Calculated properties

## CuLiO₂ (P4₁2₁2)
r2SCAN+rVV10 results
magnetic moment per atom: 0.0 μB/atom

## NaSnBi (P63mc)
r2SCAN+rVV10 results
average volume per atom: 33 A^3/atom

## BeLiBr₃ (P4₂/mnm)
r2SCAN, of the electrons alone, at long wavelengths results
birefringence: 0.045
refractive index: 1.690

## GaAsH₂Br₂ (C222₁)
r2SCAN results
maximum phonon frequency ω_max at the Gamma point (no NAC): 2280 1/cm
wavenumber of the most intense Raman band in the 120–400 cm⁻¹ region: 162 1/cm
dS/dΩ of the strongest Raman line within 120–400 cm⁻¹: 442.6 10⁻⁹ per cm and steradian
total Raman dS/dΩ (non-LO modes, 120–400 cm⁻¹): 705.3 10⁻⁹ per cm and steradian
area of the most intense Raman band in the 120–400 cm⁻¹ range as a percentage of the full-spectrum area: 21 %

## Bi₂Ca₃ (P3̄m1), temperature: 300
r2SCAN results
lattice thermal conductivity along the most conductive direction at 300 K (BTE, r2SCAN): 2.09 W m⁻¹ K⁻¹
smallest eigenvalue of the κ_L tensor at 300 K (r2SCAN-BTE): 1.73 W m⁻¹ K⁻¹
ratio of maximum to minimum directional lattice thermal conductivity at 300 K from the Boltzmann transport equation with the r2SCAN functional: 1.21
direction-averaged phonon thermal conductivity of the isotopically pure crystal at 300 K from the Boltzmann transport equation with r2SCAN: 1.86 W m⁻¹ K⁻¹
⟨Γ/ω⟩ (phonon BTE, r2SCAN, 300 K): 3.4 %
r2SCAN BTE mean free path Λ_50 at 50% thermal conductivity accumulation at 300 K: 32.7 nm

## InRbSe₂ (I4/mcm)
r2SCAN+rVV10 results
average volume per atom: 30 A^3/atom
measured: InRbSe2 (C2/c): volume = 32.77 Å³/atom (diffraction)

## AgLaO₂ (R3̄m)
DD-r2SCANH with spin-orbit coupling results
calculated band gap E_g: 3.5 eV

## Au2HgAs2 (Cmcm)
HSE06 results
calculated minimum direct band gap: 0.48 eV

## CaZn3 (P63/mmc)
r2SCAN results
calculated band gap E_g: 0.0 eV

## Ni₂FeP₂ (P4̄m2)
r2SCAN results
formation energy: -0.4 eV/atom

## CdSr (Pm3̄m), nonmagnetic calculation
r2SCAN results
D_calc: 5.04 g/cm3
atomization energy per atom: 1.77 eV/atom
density of states at the Fermi level: 0.707 per eV per atom

## Cs2Na2BaSb2 (R-3m)
r2SCAN+rVV10 results
magnetic moment per atom: 0.0 μB/atom

## Au₄Mg₇Li₅ (P4̄3m)
r2SCAN results
D_calc: 5.98 g/cm3
energy relative to competing phases: 2 meV/atom
atomization energy per atom: 2.57 eV/atom
density of states at the Fermi level: 0.31 per eV per atom

## Be₂Co₂Sm (I4/mmm)
r2SCAN results
D_calc: 7.03 g/cm3
energy relative to competing phases: 108 meV/atom
density of states at the Fermi level: 0.41 per eV per atom

## Au₃KS₂ (P3̄m1)
r2SCAN+rVV10 results
average volume per atom: 25 A^3/atom

## anatase-type SnO₂
r2SCAN, averaged at 300 K results
direction-averaged hole mass: 4.02 m₀